DFT results

1. MgCuO2 (space group Amm2): DFT (LDA) density of states N(E) averaged over approximately EF ± 0.2 eV 0.407 states/eV per atom, average Fermi velocity 3.393 10⁵ m/s
2. Sn2ZrSiGe4 (space group Cm, no. 8), ordered Cm structure with 0% unlike-atom pairs: DFT (r2SCAN) density of states N(E) averaged over approximately EF ± 0.4 eV 0.275 states/eV per atom, ΔE vs. Pm order -98.55 meV atom⁻¹
3. magnesium gallate (MgGa2O4) (space group R3m, no. 160): PBEsol+D3 (remark: doubtful: it includes the strain energy of another functional's geometry) total energy with respect to the Fd-3m structure 26.34 meV atom⁻¹
4. hexagonal diamond silicon (space group P63/mmc, no. 194): B3PW91 calculated VBM–CBM gap 1.80 eV; vs measured: band gap 1.2 eV (4-layer polytype, optical transmission)